According to HSE06+D3, NdFeTe3 in Pnma (remark: 4f levels left out) has a computed VBM–CBM gap of 0.00 eV.
At the HSE level, ordered Sn0.5Ge0.5N in I-42d shows a computed VBM–CBM gap of 0.36 eV.
At the r²SCAN level, Li4IrO4 in C2/m shows a computed VBM–CBM gap of 0.92 eV.
According to r2SCAN+rVV10, Cs2CuGaAt6 in Cm has a computed VBM–CBM gap of 0.71 eV.
According to DD-r2SCANH with spin-orbit coupling, Y2O3 in R3 has a computed VBM–CBM gap of 4.87 eV. Measurements on Y2O3 (Ia-3) find a band gap of 5.6 eV (approximate value).
At the HSE level, NbWO4 in P21 shows a computed VBM–CBM gap of 0.90 eV.
At the HSE level, Au3GaO4 in C2 shows a computed VBM–CBM gap of 0.96 eV.
At the r2SCAN+rVV10 level, YIF8 in P-1 shows a computed VBM–CBM gap of 5.37 eV.
According to r2SCAN+rVV10, Fe2Au5As3 in P21 has a computed VBM–CBM gap of 0.00 eV.
At the r²SCAN level, MgSc3GeN5 in P1 shows a computed VBM–CBM gap of 0.00 eV.
At the r²SCAN level, Sr2RhSe3F in P21/c shows a computed VBM–CBM gap of 0.08 eV.
According to r²SCAN, Sr3PtTe4 in P21/m has a computed VBM–CBM gap of 0.00 eV.
At the r2SCAN+U+rVV10 level, BiCuNi2O6 in R3 shows a computed VBM–CBM gap of 0.53 eV.
According to r2SCAN+U, NiPd2O3 in Pm has a computed VBM–CBM gap of 0.00 eV.
According to r²SCAN, Fe2P-type Mn2P in P-62m has a computed VBM–CBM gap of 0.00 eV. Measurements on Mn2P (P-62m) find a band gap of 0 eV (a metal, no gap).
At the r2SCAN+U level, Cu4BeO5 in I-4m2 shows a computed VBM–CBM gap of 1.13 eV.
At the an optimally tuned hybrid with spin-orbit coupling level, B2 CsI shows a computed VBM–CBM gap of 6.16 eV. Experimentally, it has a band gap of 6.2 eV.
According to r2SCAN+rVV10, LaYNi2Te5 in Cmcm has a computed VBM–CBM gap of 0.00 eV.
At the r²SCAN level, Cu2Zr2O5 in P-1 shows a computed VBM–CBM gap of 0.50 eV.
According to HSE, CuMoO4-III has a computed VBM–CBM gap of 3.33 eV.
According to r2SCAN+rVV10, Cu2MnHfS4 in C2/c has a computed VBM–CBM gap of 1.19 eV.
At the r2SCAN+rVV10 level, Sc7Zr2S11 in P-1 shows a computed VBM–CBM gap of 0.00 eV.
According to r²SCAN, LaCoSi2 in Cmcm has a computed VBM–CBM gap of 0.00 eV.
According to r²SCAN, KCo3Os4O12 in Im-3 has a computed VBM–CBM gap of 0.00 eV.
According to HSEsol, Ag3VO4 in P21/c has a computed VBM–CBM gap of 2.55 eV.
At the r2SCAN+rVV10 level, BiMo2O7 in Cmcm shows a computed VBM–CBM gap of 0.00 eV.
At the r2SCAN+rVV10 level, NdPd3H4 in P-421m (remark: 4f levels left out) shows a computed VBM–CBM gap of 0.00 eV.
At the r2SCAN+rVV10 level, YPSe3 in P212121 shows a computed VBM–CBM gap of 1.46 eV.
According to r²SCAN, MoB2O6 in Cm has a computed VBM–CBM gap of 2.37 eV.
According to r2SCAN+rVV10, Fr6Te2S in I4/mmm has a computed VBM–CBM gap of 1.52 eV.
At the HSE level, Sr4Y4Mn2Fe3Zr3O24 in Cc shows a computed VBM–CBM gap of 2.38 eV.
At the HSE level, Cs2TlGaO4 in I-4 shows a computed VBM–CBM gap of 2.94 eV.